Calculated properties

According to HSE06, Fr3Cs2AgSbP in R3m has a calculated direct band gap of 1.551 eV.
At the PBEsol+U level, CdUBa2O6 in Fm-3m, #225 (remark: doubtful) shows an electron effective mass m* of 1.77 m_e.
At the r2SCAN+rVV10 level, SnTe in Pnma (+1% uniaxial strain along [010]) shows a calculated direct band gap of 0.722 eV. Experimentally, unstrained SnTe (NaCl type, Fm-3m) has a band gap of 0.3 eV.
At the HSE06 level, PdF2 in Pa-3 shows a volume per atom of 12 Å^3/atom. When PdF2 (P42/mnm) is measured, the volume is 13.87 Å³/atom (diffraction).
At the LDA level, SiSe2 in C222_1, #20 shows a volume per atom of 27 Å^3/atom. In the lab, SiSe2 (Ibam) shows a volume of 28.25 Å³/atom (diffraction).
According to r2SCAN, Hf4MnRh3 in P4/mmm (+2.4% uniaxial strain along [110]) has a lattice constant a of 3.279 angstrom, a c-axis lattice parameter of 12.60 angstrom, a mass density of 13.22 g/cc, an average nearest-neighbor distance ⟨dNN⟩ of 2.746 angstrom, a shortest Hf nearest-neighbour distance of 2.729 angstrom and a d_max from Hf to its first coordination shell of 3.279 angstrom.
According to mBEEF, Ga3Pt4HfSr2 in P-4m2, #115 has an electronic DOS in a window of about ±0.2 eV centered on the Fermi energy of 0.519 states/eV per atom.
According to LDA, C2H4N4 in P2_1/c, #14 (at 1.5 GPa) has an electron effective mass m* of 1.75 m_e.